Experiment gives GdFe3(BO3)4 (R32) a volume of 9.87 Å³/atom (297 K, diffraction).
Task: estimate the r²SCAN+D3 result for huntite-type gadolinium iron borate.
Answer: average volume per atom 10.0 A^3/atom

Measurements on Ta4AlC3 (P63/mmc) find a volume of 12.64 Å³/atom (293 K, diffraction).
Q: What does vdW-DF2 give for the tantalum aluminum carbide Ta4AlC3 (P63/mmc)?
A: The average volume per atom is 13.6 A^3/atom.

Q: What does r²SCAN+rVV10 give for chalcopyrite lithium gallium telluride?
A: The average volume per atom is 29.5 A^3/atom.

Measurements on Tl2Cd2(SO4)3 (P213) find a volume of 14.89 Å³/atom (295 K, diffraction).
Task: estimate the PBEsol result for Tl2Cd2(SO4)3 (P213).
Answer: average volume per atom 14.8 A^3/atom

When CoPt3 (Pm-3m) is measured, the volume is 14.06 Å³/atom (diffraction).
Q: What does vdW-DF-cx give for the Co-Pt compound CoPt3 (Pm-3m)?
A: The average volume per atom is 14.2 A^3/atom.

When LaNbO4 (C2/c) is measured, the volume is 13.95 Å³/atom (diffraction).
Task: estimate the HSEsol result for fergusonite lanthanum niobate.
Answer: average volume per atom 13.4 A^3/atom

As measured, FePt3 (Pm-3m) has a volume of 14.42 Å³/atom (diffraction).
Q: What does PET-OMat (a learned potential that was trained on PBE), at its own relaxed structure and not DFT's give for L12 FePt3 (Pm-3m)?
A: The average volume per atom is 14.9 A^3/atom.

Q: What does r²SCAN+D3 give for Ti3AlC2 (titanium aluminum carbide 312) (P63/mmc)?
A: The average volume per atom is 12.5 A^3/atom.

When Y (P63/mmc) is measured, the volume is 33.01 Å³/atom (diffraction).
Q: What does BEEF-vdW give for hcp yttrium (P63/mmc)?
A: The average volume per atom is 32.8 A^3/atom.

Task: estimate the vdW-DF2 result for alpha-lithium iridate (C2/m).
Answer: average volume per atom 9.8 A^3/atom

When Pd3Sn (Pm-3m) is measured, the volume is 15.61 Å³/atom (diffraction).
Q: What does B3LYP give for L12 Pd3Sn (Pm-3m)?
A: The average volume per atom is 16.9 A^3/atom.

Experimentally, KOs2O6 (Fd-3m) has a volume of 14.25 Å³/atom (diffraction).
Q: What does vdW-DF2 give for the potassium osmium oxide KOs2O6 (Fd-3m)?
A: The average volume per atom is 15.3 A^3/atom.